First-principles data

Calculations on Ag5Cu4 (I4/mmm) with DFT (PBEsol) yield a formation energy of 0.04 eV/atom. With HSE06 hybrid DFT, we obtain for CuAg3Hg2Si2S8 (P1) a formation energy of -0.44 eV/atom. With DFT (PBEsol), we obtain for LaAgZn2 (Pnma) a formation energy of -0.31 eV/atom. Calculations on Ir4Al (I4/m) with r2SCAN meta-GGA yield a formation energy of -0.32 eV/atom. With DFT (PBEsol), we obtain for Ce2Cu2In (P4/mbm) a formation energy of -0.19 eV/atom. Calculations on GaAl5P3Sb3 (Pmm2) with TM yield a formation energy of -0.24 eV/atom. With LAK, we obtain for GaAl2B2P3N2 (Imm2) (remark: doubtful: it includes the strain energy of another functional's geometry) a formation energy of -0.22 eV/atom. With MACE-MPA-0 (machine-learned potential), we obtain for CsMnBiCl6 (P312) a formation energy of -1.44 eV/atom. Calculations on Cd2SnS2Se (P3m1) with WC (remark: doubtful: it includes the strain energy of another functional's geometry) yield a formation energy of -0.49 eV/atom. With r2SCAN meta-GGA, we obtain for Ga2AlNP2 (P3m1) a formation energy of -0.43 eV/atom. Calculations on FrSnBr3 (Pm-3m) with DFT (PBEsol) yield a formation energy of -1.32 eV/atom. Calculations on Cu2GeSSe2 (Cmc2_1) with vdW-DF2 (remark: doubtful: it includes the strain energy of another functional's geometry) yield a formation energy of -0.23 eV/atom. With DFT (PBEsol), we obtain for Ti2Ni-type Hf2Rh a formation energy of -0.58 eV/atom. Measurements on it find a formation enthalpy of -201 kJ/mol (give or take 0.016). Calculations on TiAl (R-3m) with SevenNet-0 (machine-learned potential) yield a formation energy of -0.23 eV/atom. As measured, TiAl (P4/mmm) has a formation enthalpy of -70.2 kJ/mol. Calculations on LuAuSi (P-6m2) with DFT (PBEsol) yield a formation energy of -0.83 eV/atom. With MS2, we obtain for SrCaPd2O6 (Amm2) a formation energy of -1.70 eV/atom. Calculations on Zn4SSePo2 (I-42m) with r2SCAN meta-GGA yield a formation energy of -0.54 eV/atom. Calculations on La5Lu3Si8O28 (P1) with r2SCAN+D3(BJ)-ATM (remark: doubtful: it includes the strain energy of another functional's geometry) yield a formation energy of -3.46 eV/atom. Calculations on FrSnAs (P63mc) with r2SCAN+rVV10+SOC (remark: doubtful: it includes the strain energy of another functional's geometry) yield a formation energy of -0.46 eV/atom. Calculations on InGaTe3 (Cc) with r2SCAN+SOC (remark: doubtful: it includes the strain energy of another functional's geometry) yield a formation energy of -0.42 eV/atom. With DFT (PBEsol), we obtain for ThAsS (P4/nmm) a formation energy of -1.62 eV/atom. Calculations on Cd4HgS2Se3 (R3m) with BLYP (remark: doubtful: it includes the strain energy of another functional's geometry) yield a formation energy of -0.60 eV/atom. Calculations on ScPtCu (I4mm) with WC yield a formation energy of -0.74 eV/atom. With rVV10, we obtain for Bi2Sb4Se4Te5 (Cm) a formation energy of -0.21 eV/atom.